According to GGA-PBEsol, Au substituting for Zn in Cu2ZnSiSe4 (I-4) (1 in 4) has a ΔE_sub of 1.62 eV.
According to GGA-PBE, NbWSi4 (P21/m) has an electronic DOS in a window of about ±0.4 eV centered on the Fermi energy of 0.256 states/eV per atom.
At the GGA-PBE level, TaVTe₄Se₄ (P2) shows a net magnetic moment μ of 0.05 μB per atom.
At the WC level, the (110) surface of zinc-blende SiGe (F-43m) (7.9 Å film, hydrogen-capped) shows an E_vac − E_VBM of 4.28 eV.
According to GGA-PBE, a neutral Al vacancy in zinc-blende AlP (F-43m) (54-atom cell, P-rich) (remark: doubtful) has a formation energy E_f of 3.68 eV.
According to HSE06@PBE, a 2D slab of berndtite (tin disulfide) (P3̄m1) (4 monolayers) has an E_vac − E_VBM of 7.18 eV. In the lab, SnS2 (P-3m1) shows an ionisation energy of 6.44 eV (single crystal, 300 K, slight surface contamination, possible band bending, XPS).
At the revPBE level, the Li₃GaAl₂O₆(1 0 0) surface (C2/m) (4.3 Å thick film) shows an electron affinity χ of 2.04 eV.
According to PBE0@PBE, a 2D slab of alpha-germanium selenide (4 monolayers) has an E_vac − E_VBM of 5.16 eV. As measured, GeSe (orthorhombic layered, Pnma) has an ionisation energy of 5.48 eV (XPS).